Calculations on CaZnOS (calcium zinc oxysulfide) in P63mc with HSE06 yield a volume of 17.5 Å³/atom.
Calculations on BaSr3Ni4Si4 in I4mm (at 4 GPa) with HSE06 yield a volume of 20.3 Å³/atom.
Calculations on CdHgZn4S6 in P3m1 with r²SCAN yield a volume of 21.5 Å³/atom.
Measurements on Pt3In (Pm-3m) find a volume of 15.86 Å³/atom (diffraction). With PBEsol, we obtain for L12 Pt3In in Pm-3m a volume of 15.9 Å³/atom.
Calculations on CsRbAuI in F-43m with PET-MAD-S 1.6+D3(BJ) (machine-learned potential) yield a volume of 40.9 Å³/atom.
Calculations on Ag2ZnVTe4 in I-4 with PBEsol yield a volume of 29.0 Å³/atom.
Calculations on Sr2ScAg3 in P4/mmm with WC yield a volume of 24.8 Å³/atom.
Calculations on Sr3Ga2SnPb in Imm2 with PBEsol yield a volume of 30.5 Å³/atom.
With AM05, we obtain for La2Pt3Si in Pmm2 a volume of 21.6 Å³/atom.
With PBEsol, we obtain for LaAgMo2O8 (silver lanthanum double molybdate) in I-4 (biaxially strained by +1.5% in the (001) plane) a volume of 13.8 Å³/atom.
With optB86b-vdW, we obtain for YZr2 in R-3m a volume of 25.1 Å³/atom.
Calculations on InAl2P2Sb in P3m1 with PET-OMAD-S (machine-learned potential) yield a volume of 24.4 Å³/atom.
Calculations on HfCu3Se3S in R3m with HSE06 yield a volume of 23.5 Å³/atom.
Calculations on Nowotny–Juza lithium zinc arsenide (uniaxial strain ∥ [110]: +2%) with WC yield a volume of 17.3 Å³/atom.
With PBEsol, we obtain for V2Ni2PtPd in Pmm2 (biaxially strained by -1% in the (100) plane) a volume of 12.4 Å³/atom.
Calculations on In4Al2NAs5 in Pm with HSE06 yield a volume of 24.0 Å³/atom.